trigonal Ti3VAl2C2 (space group P3m1, #156) / MACE-MPA-0 (machine-learned potential) / volume 13.3 Å³/atom
B20 osmium monosilicide / DFT (LDA) / volume 13.1 Å³/atom [expt.: volume = 13.22 Å³/atom (diffraction)]
tetragonal TiNbN2 (space group P4/mmm, #123) / rev-vdW-DF2 / volume 10.3 Å³/atom
cubic Fe (elemental iron) (space group Fm-3m, #225), (001) biaxial strain, ε = -0.8% / EAM (force field) / volume 11.7 Å³/atom [expt.: unstrained Fe (Im-3m): volume = 11.70 Å³/atom (8 K, diffraction)]
AgInV2O6 (space group P4/mmm) / PET-OMat-S (machine-learned potential) / volume 11.5 Å³/atom
rhombohedral Ge7S3Se4 (space group R3m, #160), ordered R3m structure with 43% unlike-atom pairs / DFT (PBE) / volume 22.8 Å³/atom
Co3Ni2Si10 (space group C2/m), -1.5% uniaxial strain along [010] / MACE-MPA-0 (machine-learned potential) / volume 13.0 Å³/atom
hexagonal TaVC2 (space group P-6, #174) / DFT (PBEsol) / volume 10.5 Å³/atom
tetragonal Sr2TiPbO6 (space group P4/mmm, #123) / DFT (PBEsol) / volume 13.4 Å³/atom
cubic MoW3 (space group Fm-3m, #225), (001) biaxial strain, ε = -2% / PET-MAD-S 1.6 (machine-learned potential) / volume 15.5 Å³/atom
wurtzite InP (space group P63mc) / rSCAN / volume 25.6 Å³/atom [expt.: InP (F-43m): volume = 25.41 Å³/atom (diffraction)]
trigonal GaAl3N4 (space group P3m1, #156), ε_[0001] = +0.8%, uniaxial / DFT (PBEsol) / volume 10.9 Å³/atom
tetragonal SrNbO2S (space group P4/mmm, #123) / MACE-MPA-0 (machine-learned potential) / volume 16.7 Å³/atom
orthorhombic ZnSiO3 (zinc metasilicate) (space group Imm2, #44), Imm2 starting structure / PBEsol+U / volume 8.5 Å³/atom [expt.: ZnSiO3 (C2/c): volume = 11.05 Å³/atom (diffraction)]
Al5BN3Sb3 (space group Cm), at 3 GPa / DFT (PBEsol) / volume 15.7 Å³/atom
monoclinic In4GaAlSb6 (space group Cm, #8) / PET-OMat-S+D3(BJ) (machine-learned potential) / volume 32.9 Å³/atom
In2GaAl3P3As3 (space group Cm) / DFT (PBEsol) / volume 23.2 Å³/atom
SrCo2ZrO6 (space group P4/mmm), at 9 GPa / PET-MAD-S 1.6 (machine-learned potential) / volume 9.7 Å³/atom
tetragonal Cs5Co2FeO6 (space group I-42d, #122) / PBE+U / volume 23.7 Å³/atom
rhombohedral Ir3Pb2Se2 (space group R-3m, #166) / DFT (r2SCAN) (remark: doubtful) / volume 20.6 Å³/atom
hexagonal Be3InPBi2 (space group P-6m2, #187) / PET-MAD-S 1.6 (machine-learned potential) / volume 21.6 Å³/atom
rhombohedral CuSnTeSe (space group R3m, #160) / PET-OMat-S (machine-learned potential) / volume 23.6 Å³/atom
trigonal InGaAlSb3 (space group P3m1, #156) / PET-OMat-S (machine-learned potential) / volume 32.2 Å³/atom
trigonal SnSi5C4Ge2 (space group P3m1, #156) / DFT (PBE) / volume 14.7 Å³/atom